DFT results

tetragonal SrLa$_{2}$S$_{2}$F$_{4}$ (I4/mmm, #139), +1% biaxial (001) strain at constant perpendicular cell length; GW (G₀W₀@HSE06); computed band gap 3.70 eV
cubic Li$_{3}$N (Pm$\bar{3}$m, #221); GGA-PBEsol; computed band gap 0.82 eV; vs experiment: Li3N (P6/mmm): band gap 2.2 eV (300 K)
CdY2Ag (P4/mmm), +2.4% biaxial strain in the (001) plane, other dimensions held; HSE06 hybrid DFT; computed band gap 0.00 eV
tetragonal Na$_{2}$BrCl (P4/mmm, #123), superlattice with a 3 + 3 repeat; TASK; computed band gap 7.86 eV
orthorhombic Cu$_{2}$Al (Cmmm, #65); LDA (VWN); computed band gap 0.00 eV
tetragonal Mg$_{3}$BN$_{3}$ (P4/mmm, #123), P = 10 GPa; HSE06 hybrid DFT; computed band gap 1.35 eV
orthorhombic Ca$_{4}$SeTe$_{3}$ (Cmmm, #65); HSE06 hybrid DFT; computed band gap 2.33 eV
trigonal B$_{3}$PAsSb (P3m1, #156), -2.25% biaxial (0001) strain at constant perpendicular cell length; r2SCAN0; computed band gap 1.63 eV
orthorhombic InAl$_{3}$P$_{2}$As$_{2}$ (Pmm2, #25); evGW@r2SCAN; computed band gap 2.11 eV
monoclinic Y$_{6}$AlGaSe$_{4}$ (C2/m, #12), (001) in-plane biaxial strain of +1.5%; LAK; computed band gap 0.00 eV
Ag2GeS2Te (Cmc21); HSE06 hybrid DFT; computed band gap 1.43 eV
Na2SiSeO6 (R3); r2SCAN0; computed band gap 6.60 eV
monoclinic ZrO$_{2}$ (P2$_{1}$/c, #14), P = 10 GPa; r2SCAN meta-GGA; computed band gap 4.65 eV; vs experiment: ZrO2 (P21/c) at ambient pressure: band gap 5.5 eV
YAu2Si2 (I4/mmm); vdW-DF3-opt1; computed band gap 0.00 eV
thortveitite (Sc$_{2}$Si$_{2}$O$_{7}$) (C2/m, #12), (001) in-plane biaxial strain of -1.2%; DD-r2SCANH; computed band gap 8.13 eV
face-centered cubic Pt, (111) in-plane biaxial strain of +1.5%; GGA-PBEsol; computed band gap 0.00 eV; vs experiment: unstrained Pt (Fm-3m): band gap 0 eV (a metal, no gap)
zinc-blende ZnSe (F-43m); SCAN; computed band gap 1.85 eV; vs experiment: band gap 2.58 eV (sphalerite, at Γ)
trigonal Zr$_{3}$NbSi$_{2}$C$_{2}$ (P3m1, #156); HSE06 hybrid DFT; computed band gap 0.00 eV
H4GeNCl3 (R3), at 1 GPa; evGW@r2SCAN; computed band gap 4.46 eV
tetragonal InAlSb$_{2}$ (I$\bar{4}$2d, #122); PBEsol+D3; computed band gap 0.49 eV
trigonal Ba$_{2}$CaSrTaNbO$_{9}$ (P3m1, #156); HISS; computed band gap 5.45 eV
tetragonal Rb$_{2}$HfIBr$_{5}$ (I4mm, #107), under +0.75% shear between [110] and [001]; r2SCAN0; computed band gap 4.73 eV
rhombohedral ZrTi$_{2}$NbN$_{4}$ (R3m, #160); HSE06 hybrid DFT; computed band gap 0.00 eV
tetragonal TaPd$_{6}$Sb (P4/mmm, #123); GGA-PBEsol; computed band gap 0.00 eV